beta-Sn(100), 5.9 Å film; PBE; average nearest-neighbor distance ⟨dNN⟩ 2.957 Å; geometric slab thickness excluding atomic radii 2.689 Å; smallest interatomic separation 2.957 Å
orthorhombic NiGe in Pnma, (100) surface, 10.8 Å film; LDA; vacuum work function 4.66 eV
ordered CaCl1.5Br0.5(11-20) in P-6m2, 11.8 Å film; PBEsol; average nearest-neighbor distance ⟨dNN⟩ 2.640 Å; geometric slab thickness excluding atomic radii 10.92 Å; smallest interatomic separation 2.546 Å
ordered Sn0.5Ge0.5BiSbTe4, freestanding sheet; HSEsol (remark: doubtful: it includes the strain energy of another functional's geometry); alloy formation energy referenced to the corresponding GeBiSbTe4 and SnBiSbTe4 sheets 1.928 meV/atom
Cd3F2BrCl3 in Fmm2; PBEsol (remark: doubtful); hole effective mass mh* harmonically averaged over directions 0.883 m_e
As2Si3O9 in P63/m; PBE+D3(BJ); hole effective mass mh* harmonically averaged over directions 3.140 m_e
InAuMnZr(110) in P4mm, 9.8 Å film; PBE; average nearest-neighbor distance ⟨dNN⟩ 2.765 Å; geometric slab thickness excluding atomic radii 7.868 Å; smallest interatomic separation 2.588 Å
NiSO in R3m, sheet, 2 layers; LDA (remark: doubtful); vacuum work function 5.29 eV
alpha-Ga2O3(0001) in R-3c, 6.7 Å film; MACE-MPA-0 (machine-learned potential); specific surface energy 0.90 J/m2
AlPO4 in I-4, Ga on the Al site, 1 in 5; r2SCAN+rVV10; substitution energy E_sub 3.29 eV
ordered Mg0.5Zn0.5In2O4 in F-43m; r2SCAN; volume per atom 12.7 A^3/atom
monoclinic AlGaO3(100), 17.9 Å film; LDA; electron affinity χ 4.43 eV
ordered HfS0.5SeTe0.5 in P3m1, Br on the Te site, 11.1% Br; LDA (remark: doubtful); density of states within about 0.4 eV of the Fermi energy 0.175 states/eV per atom
Si2CGe in P3m1, neutral vacancy on the Si sublattice (site 1 of 4), 32-atom cell; optB88-vdW; density of states within about 0.4 eV of the Fermi energy 0.183 states/eV per atom
Co4ZrCaSi4(010) in C2/m, 5.7 Å film; PBE (remark: doubtful: it includes the strain energy of another functional's geometry); specific surface energy 2.14 J/m2
ordered In0.6Ga0.2Al0.2Sb(11-20) in R3m, 9.0 Å film; PBEsol; electron affinity χ 3.95 eV
ReTiSr2O6 in Fm-3m; PBEsol; lattice parameter a 7.850 Å
B2CSe in R3m, freestanding sheet, 2 layers; HSE06@PBE (remark: doubtful); VBM depth below vacuum 4.23 eV
rock-salt PbTe(001) in Fm-3m, 9.7 Å film; PBEsol; electron affinity χ 3.79 eV [experiment: PbTe (Fm-3m): electron affinity = 4.6 eV (photoemission)]
IrLaSi3 in I4mm; PBE; density of states within about 0.2 eV of the Fermi energy 0.324 states/eV per atom
Nb2Ti2CN3 in I4/mmm; PBEsol; density of states within about 0.4 eV of the Fermi energy 0.404 states/eV per atom; ΔE_mix vs. P4/mmm TiNbN2 and P4/mmm TiNbC2 -14.23 meV/atom
CuAuO in Cmme, Hg on the Au site, 1 in 8; LDA; substitution energy E_sub -0.27 eV
chalcopyrite AgAlS2 in I-42d; PBE; largest normal-mode wavenumber at the simulation cell's Brillouin-zone center 419.5 1/cm
alpha-PbO2-type SnO2(010), 8.7 Å film; PBE; VBM depth below vacuum 7.26 eV [experiment: SnO2 (P42/mnm): ionisation energy = 7.9 eV]